Computed values

Sr2HfSnO6 (P4/mmm, no. 123); r²SCAN (remark: doubtful: it includes the strain energy of another functional's geometry); formation energy -3.13 eV per atom
ordered Hg0.25Zn0.75S (P3m1, no. 156), -0.75% biaxial strain parallel to (0001); GGA-PBE; mean electron effective mass 0.13 electron masses
ScSb3Se3Te3, 2D form; rVV10; theoretical smallest direct gap 1.226 eV
SnGeSi10 (Cm); GGA-PBE; volume 21.9 Å³ per atom
Mo2SeTe3 (P3m1), at 1 GPa; rev-vdW-DF2; lattice constant a 3.460 Å; lattice constant c 13.59 Å; density 7.705 g/cm³; mean distance to the nearest neighbour 2.666 Å; shortest distance from Te to its first shell of neighbours 2.715 Å; longest distance from Te to its first shell of neighbours 2.726 Å
NiAs3 (Im-3, no. 204), at the lattice parameters of NiP3; GGA-PBE; theoretical band gap 0.00 eV
ordered W0.5Mo0.5 (Cmmm, no. 65), +1.6% biaxial strain parallel to (100); CHGNet 0.3.0 (machine-learned potential); volume 16.2 Å³ per atom
T′-Pr2CuO4, +1% equibiaxial strain in (001), other strain components zero; GGA-PBE; mean distance to the nearest neighbour 2.205 Å; shortest distance from Cu to its first shell of neighbours 2.005 Å; longest distance from Cu to its first shell of neighbours 2.005 Å
CdZn2HgSe2Te2 (Cmm2, no. 35); HSE06@PBE; theoretical smallest direct gap 0.911 eV
hexagonal GeSb2Te4; LDA (remark: doubtful: the gap is so narrow that the bands may be crossed or inverted); theoretical smallest direct gap 0.042 eV
CdGa2SnO6 (P-6m2, no. 187); r²SCAN; density of states within about 0.2 eV of the Fermi level 0.096 states/eV per atom
TaNbMoP3 (P3m1, no. 156); GGA-PBEsol; lattice constant a 3.261 Å; lattice constant c 9.801 Å; density 8.512 g/cm³; mean distance to the nearest neighbour 2.482 Å
CdMnS2 (Cm), +1.2% uniaxial strain along [100]; LDA; volume 21.8 Å³ per atom
Bi4MnFe7O18 (P1, no. 1); PBE+U; lattice constant a 6.097 Å; lattice constant b 8.105 Å; lattice constant c 8.647 Å
Au7In3 (C2, no. 5); PET-OMat-S (machine-learned potential); shear modulus (Hill average) 11.68 GPa; Young's modulus (Hill average) 33.49 GPa; Poisson's ratio (Hill average) 0.434; longitudinal speed of sound in a polycrystal 2.609 km/s; transverse speed of sound in a polycrystal 0.890 km/s; elastic Debye temperature 112.1 K
Sr4AlGa3Si4H4 (P3m1, no. 156); r²SCAN; volume 18.8 Å³ per atom
Ti3Ni20B6 (Fm-3m, no. 225); GGA-PBE; volume 10.0 Å³ per atom
Sc2InAlN4 (R-3m, no. 166), uniaxial [0001] strain of +1%; GGA-PBE; theoretical band gap 1.38 eV
PbZrO3 (I4/m, no. 87), at the lattice parameters of PbTiO3; MS2; hole mass (harmonic mean over directions) 1.196 m_e
ordered Sr0.5Ca0.5O (Pnma, no. 62); rigid-ion Morse (force field) (remark: without LO-TO splitting); highest zone-center phonon frequency 637 cm⁻¹
CuCoNi2 (F-43m, no. 216); LDA (VWN); density of states within about 0.2 eV of the Fermi level 1.146 states/eV per atom; mean Fermi velocity 1.763 10⁵ m/s; spin polarisation near the Fermi level -68.83 %; largest spin moment on one atom 1.620 μB
WMo6C7 (P-6m2, no. 187); r²SCAN; lattice constant a 2.915 Å; lattice constant c 19.77 Å; density 9.630 g/cm³; mean distance to the nearest neighbour 2.196 Å; shortest distance from C to its first shell of neighbours 2.195 Å; longest distance from C to its first shell of neighbours 2.200 Å
spinel Sn3N4 (Fd-3m, no. 227); WC; formation energy 0.08 eV per atom
YBi2O4Br (P4/mmm, no. 123); MACE-MPA-0 (machine-learned potential); volume 17.9 Å³ per atom [measured: volume = 17.10 Å³/atom (diffraction)]